Computed values

| formula | space group | system | functional | remark | result | observed |
|---|---|---|---|---|---|---|
| Sn3Ge7Si2 | Cm | neutral Sn vacancy (V_{Sn}) (site 2 of 3), calculated in a cell of 36 atoms | MS0 | - | near-Fermi-level density of states (DOS, window half-width ≈ 0.4 eV) 0.183 states/eV per atom | - |
| strontium tin lead oxide Sr8SnPbO12 | R-3 | - | MN15 | - | calculated bandgap energy 5.22 eV | - |
| Ca4Cu | P-1 | neutral Ca vacancy (10-fold site), 30-atom cell | vdW-DF-cx | - | near-Fermi-level density of states (DOS, window half-width ≈ 0.4 eV) 0.937 states/eV per atom | - |
| stannite Cu2HgSiTe4 | I-42m | Au substituting for Cu, 1 in 8 | r2SCAN+D3(BJ) | - | substitutional energy 0.37 eV | - |
| Nb (niobium) | Cccm | (001) surface plane, 4.8-Å-thick slab | PBEsol+DMFT | - | maximum dynamically screened moment of a d shell in the paramagnetic state 0.150 μ_B; maximum equal-time d-shell moment 1.758 μ_B; quasiparticle mass renormalisation 1.133 | - |
| ordered Mg0.75Zn0.25LaSn | C2/m | - | r2SCAN+SOC | - | average volume per atom 28.4 Å³ per atom | - |
| CrB-type scandium monosilicide | Cmcm | W-on-Sc substitution (W_{Sc}), on 1 of 14 sublattice sites | r2SCAN | - | substitutional energy 2.14 eV | - |
| magnesium titanium hydride Mg7TiH16 | Fm-3m | neutral Mg interstitial (Mg_{i}), 24-atom cell, chemical potentials of the pure elements | TPSS | doubtful: it includes the strain energy of another functional's geometry | defect formation enthalpy ΔHf 2.95 eV | - |
| Zr3MoRu2Si3 | Cm | Hf substituting for Zr (site 1 of 2), 1 in 9 | r2SCAN | - | near-Fermi-level density of states (DOS, window half-width ≈ 0.4 eV) 0.339 states/eV per atom | - |
| Pt2AuAg8 intermetallic | C2/m | (001) surface plane, 18.3-Å-thick slab | HSE06 | - | calculated bandgap energy 0.00 eV | - |
| La3Rh2CuIn3 | P31m | neutral La-on-In antisite, 27-atom cell | HSE12 | - | near-Fermi-level density of states (DOS, window half-width ≈ 0.4 eV) 0.467 states/eV per atom | - |
| YSiTe3 | - | neutral Y vacancy in a sheet, 40-atom cell | TASK | - | total spin magnetic moment of the cell 3 μ_B; largest single-site spin moment (m_max) 0.239 μ_B | - |
| Ti2PtAl3 intermetallic | P63/mmc | (10-10) surface plane, 8.9-Å-thick slab | PBEsol | - | workfunction 4.03 eV | - |
| La4PtNi2Pd intermetallic | Pmm2 | - | PBEsol | - | near-Fermi-level density of states (DOS, window half-width ≈ 0.4 eV) 0.788 states/eV per atom; Hill-averaged shear modulus GH 19.32 GPa; E_VRH 53.33 GPa; highest phonon frequency at q = 0 for the cell used in the calculation 131.6 cm^-1; excess enthalpy over a mechanical mixture of Pmm2 La4PtPd3 and Pmm2 La4PtNi3 9.502 meV atom⁻¹; Poisson's ratio (Hill) 0.380 | - |
| VCs3O2S2 | Imm2 | (100) surface plane, 16.3-Å-thick slab | HSE06 | doubtful: it includes the strain energy of another functional's geometry | surface formation energy 0.05 J m⁻² | - |
| MnCr2Se4 | P-1 | - | PBE0-1/3 | - | calculated largest Eg near the Fermi energy 2.245 eV; calculated electronic gap between occupied and empty levels 2.245 eV; largest single-site spin moment (m_max) 4.459 μ_B | - |
| InTaO4 (indium tantalate) | Cmmm | neutral Ta vacancy (V_{Ta}), calculated in a cell of 24 atoms | LC-ωPBE | doubtful: the run may have ended in a false, metastable or unconverged electronic or spin state | calculated largest Eg near the Fermi energy 1.919 eV; calculated electronic gap between occupied and empty levels 0.000 eV | - |
| β-zirconium monosilicide | - | - | PET-MAD-S 1.6 (machine-learned potential) | - | average volume per atom 17.7 Å³ per atom | volume 17.49 Å³/atom (diffraction) |
| Pd4AuIn3 intermetallic | P4/mmm | - | HSE06 | - | near-Fermi-level density of states (DOS, window half-width ≈ 0.4 eV) 0.301 states/eV per atom | - |
| tin germanide SnGe2 | Imma | (110) surface plane, 11.9 Å layer with hydrogen surface passivation | HSE06 | doubtful: it includes the strain energy of another functional's geometry | γ (relative to bulk and molecular H2) 0.323 J m⁻² | - |
| ScRuIn intermetallic | P-62m | - | PBEsol | - | near-Fermi-level density of states (DOS, window half-width ≈ 0.2 eV) 0.825 states/eV per atom; Hill-averaged shear modulus GH 19.92 GPa; E_VRH 56.76 GPa; elastic tensor component C11 168.4 GPa; elastic tensor component C12 157.2 GPa; elastic tensor component C13 93.73 GPa | - |
| Ti2WCuAl8 intermetallic | Amm2 | Ge-on-Al substitution (Ge_{Al}) (next to 6 Al, 2 Cu, 2 Ti and 2 W), on 1 of 24 sublattice sites | r2SCAN | - | lattice constant a 7.991 Å; cell length b 3.877 Å; c-axis lattice parameter 11.73 Å; mean dopant-site bond length (CN = 12) 2.796 Å; change in average atomic volume 0.076 % | - |
| TaWC2 | P-6m2 | (11-20) surface, 5.9 Å film | r2SCAN+SOC | - | workfunction 4.39 eV | - |
| lanthanum palladium telluride LaPd6Te2 | I4mm | (100) surface plane, 6.2-Å-thick slab | r2SCAN | - | mean distance to the closest neighbouring atom 2.703 Å; distance between the top and bottom atomic planes of the slab 4.936 Å; shortest interatomic distance d_min 2.556 Å | - |
| Cr2TeO6 | - | (001) thin film, thickness of about 9 Å, with substitution of the outermost O by S | HSE06 | - | calculated bandgap energy 0.27 eV | - |
| Zr2AlFe7Au2 | Pm | far pair | HSE06 | - | near-Fermi-level density of states (DOS, window half-width ≈ 0.4 eV) 0.401 states/eV per atom; spin polarization ratio near the Fermi energy -22.48 %; total spin magnetic moment of the cell 35.98 μ_B; largest single-site spin moment (m_max) 3.054 μ_B | - |
| Ca8Y intermetallic | I4/mmm | neutral Ca vacancy (V_{Ca}) (next to 10 Ca and 2 Y), calculated in a cell of 27 atoms | PBEsol | - | near-Fermi-level density of states (DOS, window half-width ≈ 0.4 eV) 1.456 states/eV per atom | - |
| palmierite-type Nb2Ba3O8 | - | Cs-on-Ba substitution (Cs_{Ba}) (4-fold site), on 1 of 6 sublattice sites | PET-OMat-S (machine-learned potential) | - | substitutional energy 4.43 eV | - |
| Mg2Ge (magnesium germanide) | P31m | Zn-on-Mg substitution (Zn_{Mg}) (4-fold site), on 1 of 18 sublattice sites | HSE06 | - | near-Fermi-level density of states (DOS, window half-width ≈ 0.4 eV) 0.171 states/eV per atom | - |
| hafnium nickel silicide HfNiSi2 | P4/nmm | (100) surface plane, 3.7-Å-thick slab | HSE06 | - | calculated bandgap energy 0.00 eV | - |
| ZrNbN | P4/nmm | (101) surface, 9.1 Å film | vdW-DF3-opt1 | - | near-Fermi-level density of states (DOS, window half-width ≈ 0.2 eV) 0.881 states/eV per atom | - |
| BeTe | F-43m | As substituting for Be, 1 in 27 | TASK | - | calculated largest Eg near the Fermi energy 1.103 eV; calculated electronic gap between occupied and empty levels 0.000 eV | undoped BeTe (zincblende, F-43m): band gap 2.7 eV |